Pb4S3Se(10-10) (R-3m, #166), 6.1 Å thick layer by DFT-LDA => surface formation energy 0.57 J/m^2
YHg intermetallic (Pm-3m, #221), neutral interstitial mercury, yttrium-rich, 32 atoms/cell by GGA-PBEsol => ΔEf 3.45 eV
TiGeSi2O8 (C2, #5) by GGA-PBEsol (remark: doubtful) => electron band mass 4.41 mₑ
rubidium manganese bromide (P63/mmc, #194) by PET-OMat-S (machine-learned potential) => volume 33.3 Å3/atom; vs measured: volume 31.43 Å³/atom (diffraction)
TaNbGeSe (P1) by GGA-PBE => mixing energy relative to Nb2GeSe and Ta2GeSe in the Imm2 structure -1.849 meV per atom
TiCd intermetallic (P4/nmm, #129), (100) surface, 8.6 Å thick layer by r2SCAN meta-GGA (remark: doubtful: it includes the strain energy of another functional's geometry) => surface formation energy 1.33 J/m^2
ilmenite zinc metastannate(0001), 19.1 Å thick layer by PBEsol+D3(BJ) => VBM depth below vacuum 6.88 eV
AlInB4N6 (Cm, #8), germanium substituting for boron (site 2 of 4), 1 in every 12 substituted by GGA-PBEsol => unit-cell edge length a 10.79 Å, b 2.783 Å, lattice parameter c 6.762 Å, average bond length at the dopant site (4 nearest neighbors) 1.853 Å, atomic volume change ΔΩ/Ω0 3.898 %
InAlPAs (Pm, #6) by GGA-PBEsol => mh* (harmonic average over directions) 0.179 mₑ, mixing energy relative to In2PAs and Al2PAs in the Pm structure 10.71 meV per atom
NbTaAsP (Imm2, #44) by RPBE (remark: doubtful) => mean magnitude of the group velocity on the Fermi surface 3.225 10⁵ m/s
LaAgF4 (lanthanum silver fluoride) (R-3m, #166) by SevenNet-l3i5 (machine-learned potential) => volume 17.1 Å3/atom
Hf2PbSi (hafnium lead silicide) (Pmn21, #31), (100) surface, 7.9 Å thick layer by GGA-PBE => electron work function 3.82 eV